Computed values

| compound | symmetry | case | theory | calculated direct gap Eg,dir [eV] | experiment |
|---|---|---|---|---|---|
| HfO4Ti(100) slab | I-4m2 | 7.8 Å slab | HSE06 hybrid DFT | 5.027 | - |
| MoTe4W | Cm | two-dimensional (2D) nanosheet, 2-layer | GLLB-SC | 1.513 | - |
| F4PbSr(11-20) slab | R-3m | 8.4 Å slab | HSE06@PBE | 6.274 | - |
| CuPt-ordered AsGa2P(11-20) slab | - | 7.8 Å slab | PBE0@PBE | 2.978 | GaP0.5As0.5 (alloy, F-43m): smallest direct gap = 2.04 eV (polycrystal, 1e+17 carriers per cm³, 300 K, electroreflectance) |
| MgS(10-10) slab | P6_3mc | 6.9 Å slab | HSE06@PBE | 4.237 | - |
| S5Se3Sn4 | P3m1 | two-dimensional (2D) nanosheet, 2-layer | DFT-LDA | 0.770 | bulk SnS1.25Se0.75 (alloy, P-3m1): optical gap = 1.71 eV (300 K, piezoreflectance) |
| Ga3NAs2 | Imm2 | (100) surface, 5.6 Å film | r²SCAN+D4 | 1.194 | - |
| Al2InGaTeSe3 | Cm | - | HSE06@PBE | 1.803 | - |